crystal	space group	system	functional	result	measured
LiAlI4	Pc	-	r2SCAN	electronic dielectric constant 3.45	-
tetragonal SrLaH₄	P4/mmm	-	r2SCAN	ρ 4.05 g/cm^3; energy above the lowest-energy combination of other phases 34 meV atom⁻¹; cohesive energy 3.18 eV per atom; density of states at the Fermi level 0.31 per eV per atom	-
triclinic K₂PdH₄F₈	P1̄	-	r2SCAN+rVV10	net spin moment 0.0 μ_B/atom	-
monoclinic Cd₂As₃I	C2/c	-	HSE06	calculated electronic band gap 1.4 eV	-
cubic LuZr₃	Pm3̄m	-	r2SCAN	net spin moment 0.0 μ_B/atom	-
tetragonal Na₇Au₃O₂	I4/mmm	-	r2SCAN+rVV10	average volume per atom 20 A^3/atom	-
trigonal Li₅VO₂F₄	P31m	NM calculation	r2SCAN+U	ρ 3.32 g/cm^3	-
tetragonal LaNi₂P₂	I4/mmm	-	PBEsol	room-temperature resistivity 23 μΩ cm	resistivity 152 μΩ cm (polycrystal, 300 K, four-probe ac)